1. HgCd2O3 (R-3m, No. 166): an optimally tuned hybrid (PBE-based) tuned short-range Fock exchange fraction α 18.8 %, WF spread Ω for the orbital used to tune the hybrid 1.17 Å²
2. MoCoB(210) slab (Pnma, No. 62), nonmagnetic calculation: r²SCAN surface energy per unit area 3.26 J/m²
3. FePdF6 (R-3, No. 148): r²SCAN+U volume per atom 12.6 Å³ per atom
4. FeCuSn (P4/nmm, No. 129): r²SCAN elastic shear modulus 45 GPa, Young's modulus E 120 GPa
5. luzonite-type InGa3P4: HSE06 calculated VBM–CBM gap 2.04 eV
6. InGa2N3 (P63mc): r²SCAN ρ 6.44 g/cm³, energy above the lowest-energy combination of other phases 76 meV atom⁻¹, cohesive energy of the solid 4.13 eV per atom
7. Ca2CdP2 (Cmc2_1, No. 36): the study of doping limits (r²SCAN, against HSE06's band edges) n-type Fermi-level pinning position below the conduction band edge 0.353 eV, p-type dopability limit above the valence band edge 0.23 eV
8. Ca2Ir3Al9 (Cmcm, No. 63): r²SCAN ρ 6.33 g/cm³, energy above the lowest-energy combination of other phases -68 meV atom⁻¹, cohesive energy of the solid 4.94 eV per atom, N(E_F) 0.33 per eV per atom
9. C6H9AsO6 (arsenic(III) acetate) (R3c, No. 161): r²SCAN+rVV10 volume per atom 10.0 Å³ per atom [measured: volume 11.02 Å³/atom (diffraction)]
10. LaNi4Sb3O12 (P1), (1-12) surface: r²SCAN (remark: may be polar) surface energy per unit area 1.11 J/m²
11. PbZrF6 (lead hexafluorozirconate) (C2/m, No. 12): G₀W₀@r²SCAN (with r²SCAN's spin-orbit coupling added) calculated E_g^dir (G0W0+SOC) 7.72 eV, calculated energy of the minimum direct gap above E_g in G₀W₀ with SO coupling 0.08 eV
12. Fe2Co2Al (I4/mmm, No. 139): r²SCAN volume per atom 11.4 Å³ per atom